According to HSE06, a cadmium atom occupying an indium lattice site in tetragonal InPO4 (indium phosphate) (I41/amd) (1 out of 6) has a calculated maximum gap around the Fermi energy of 4.498 eV, a calculated E_LUMO − E_HOMO of 0.000 eV, a total spin moment per cell of 1 μ_B and a maximum spin magnetic moment on a single atom of 0.118 μ_B. In the lab, undoped InPO4 (orthorhombic, Cmcm) shows a band gap of 4.5 eV.
At the HSE06 level, the neutral oxygen vacancy (site 4 of 4) in triclinic Mg2CuAs2O8 (P-1) (calculated in a cell of 26 atoms) (remark: doubtful) shows a calculated maximum gap around the Fermi energy of 3.059 eV.
According to HSE06+D3(BJ), a phosphorus atom occupying an oxygen lattice site (next to 2 Cd and 2 Sn) in triclinic MgCd2Sn3O6 (P1) (1 out of 12) has a calculated maximum gap around the Fermi energy of 0.898 eV, a calculated E_LUMO − E_HOMO of 0.898 eV, a total spin moment per cell of 1 μ_B and a maximum spin magnetic moment on a single atom of 0.236 μ_B.
According to LC-ωPBE, cubic HfAuAl (F-43m) has a calculated maximum gap around the Fermi energy of 4.860 eV and a calculated E_LUMO − E_HOMO of 4.860 eV.
According to HSE06, monoclinic LaSbO4 (lanthanum orthoantimonate) (C2/c) has a calculated maximum gap around the Fermi energy of 4.275 eV and a calculated E_LUMO − E_HOMO of 4.275 eV.
According to mBEEF, Mg substituting for Au in Au3NbTe4 (P-43m) (1 in 12) has a calculated maximum gap around the Fermi energy of 0.768 eV and a calculated E_LUMO − E_HOMO of 0.000 eV.
According to HSE06, neutral interstitial hydrogen in triclinic MgFePO5 (P1) (calculated in a cell of 32 atoms) has a calculated maximum gap around the Fermi energy of 1.128 eV, a calculated E_LUMO − E_HOMO of 0.499 eV, a total spin moment per cell of 1 μ_B and a maximum spin magnetic moment on a single atom of 4.195 μ_B.
According to OFR2, a hydrogen atom occupying an oxygen lattice site in cubic barium zirconate (Pm-3m) (1 out of 24) has a calculated maximum gap around the Fermi energy of 3.307 eV and a calculated E_LUMO − E_HOMO of 0.000 eV. As measured, undoped BaZrO3 (Pm-3m) has a band gap of 5.02 eV (powder, diffuse reflectance).
According to HSE06, a silicon atom occupying a phosphorus lattice site in a sheet of GeP (germanium phosphide) (1 out of 24) (remark: doubtful: a missing or small moment may come from starting with too little spin, or none) has a calculated maximum gap around the Fermi energy of 1.407 eV and a calculated E_LUMO − E_HOMO of 0.000 eV.
At the HSE06 level, rhombohedral In5Ga2P6As (R3m) shows a calculated maximum gap around the Fermi energy of 0.954 eV and a calculated E_LUMO − E_HOMO of 0.954 eV.
According to PBEsol, a fluorine atom occupying an oxygen lattice site (site 6 of 6) in monoclinic Sr2H3B5O11 (C2) (1 out of 22) has a calculated maximum gap around the Fermi energy of 4.242 eV and a calculated E_LUMO − E_HOMO of 0.068 eV.
According to PBEsol, tetragonal perovskite SnTiO3 (P4mm) has a calculated maximum gap around the Fermi energy of 0.933 eV and a calculated E_LUMO − E_HOMO of 0.933 eV. In the lab, SnTiO3 (R-3) shows a band gap of 1.82 eV (powder, diffuse reflectance).
According to GW (G0W0@r2SCAN), a titanium atom occupying a silicon lattice site in wurtz-stannite copper zinc silicon sulfide (1 out of 4) has a calculated maximum gap around the Fermi energy of 2.115 eV and a calculated E_LUMO − E_HOMO of 2.115 eV. In the lab, undoped Cu2ZnSiS4 (orthorhombic, wurtzite-derived, Pmn21) shows a band gap of 3.04 eV.
At the r2SCAN level, a mercury atom occupying an aluminum lattice site (site 4 of 4) in trigonal InAl2PAs2 (P3m1) (1 out of 16) shows a calculated maximum gap around the Fermi energy of 1.245 eV and a calculated E_LUMO − E_HOMO of 0.000 eV.
At the DSH level, Hf2Sn2S5Se3 (Pm) shows a calculated maximum gap around the Fermi energy of 1.551 eV and a calculated E_LUMO − E_HOMO of 1.551 eV.
At the HSE06 level, an aluminum atom occupying a zinc lattice site (site 1 of 2) in phenacite-type zinc germanate (1 out of 12) shows a calculated maximum gap around the Fermi energy of 3.813 eV and a calculated E_LUMO − E_HOMO of 0.000 eV. In the lab, undoped Zn2GeO4 (R-3) shows a band gap of 4.68 eV.
According to HSEsol, monoclinic BiSb3S6 (P21/m) has a calculated maximum gap around the Fermi energy of 1.329 eV, a calculated E_LUMO − E_HOMO of 1.329 eV, a Hill-averaged shear modulus G_H of 18.34 GPa, an E_VRH of 46.16 GPa and a VRH Poisson's ratio of 0.258.
According to HSE06, monoclinic RuAsP (P2/m) has a calculated maximum gap around the Fermi energy of 0.698 eV and a calculated E_LUMO − E_HOMO of 0.698 eV. In experiments on RuAsP (phase not stated), the optical gap is 0.8 eV (298 K, approximate, sintered powder, diffuse reflectance).
At the HSE06 level, a silicon atom occupying a boron lattice site (site 2 of 2) in tetragonal Al2B3N5 (I-4m2) (6.67% Si doping) shows a calculated maximum gap around the Fermi energy of 3.574 eV and a calculated E_LUMO − E_HOMO of 0.000 eV.
At the LDA level, a manganese atom occupying a niobium lattice site (site 2 of 2) in niobium trisulfide-I (P-1) (1 out of 8) shows a calculated maximum gap around the Fermi energy of 0.283 eV and a calculated E_LUMO − E_HOMO of 0.283 eV. Experiment gives undoped NbS3 (P-1) a band gap of 1.0 eV (photoconduction edge).
According to HSE06, a copper atom occupying a cadmium lattice site in tetragonal Cs3CdH5 (I4/mcm) (1 out of 4) has a calculated maximum gap around the Fermi energy of 2.273 eV, a calculated E_LUMO − E_HOMO of 1.202 eV, a total spin moment per cell of 1 μ_B and a maximum spin magnetic moment on a single atom of 0.508 μ_B.
According to HSE06+D3(BJ), tetragonal AgH4WNS4 (I-4) has a calculated maximum gap around the Fermi energy of 2.470 eV and a calculated E_LUMO − E_HOMO of 2.470 eV.
According to r2SCAN+D3(BJ), the neutral sulfur vacancy (site 6 of 10) in rhombohedral W4MoS10 (R3m) (calculated in a cell of 45 atoms) has a calculated maximum gap around the Fermi energy of 0.483 eV and a calculated E_LUMO − E_HOMO of 0.172 eV.
According to DD-RSH-CAM, monoclinic MgMnBi2S4Cl2 (C2/m) (remark: not the ground state) has a calculated maximum gap around the Fermi energy of 2.717 eV, a calculated E_LUMO − E_HOMO of 2.717 eV and a maximum spin magnetic moment on a single atom of 4.630 μ_B.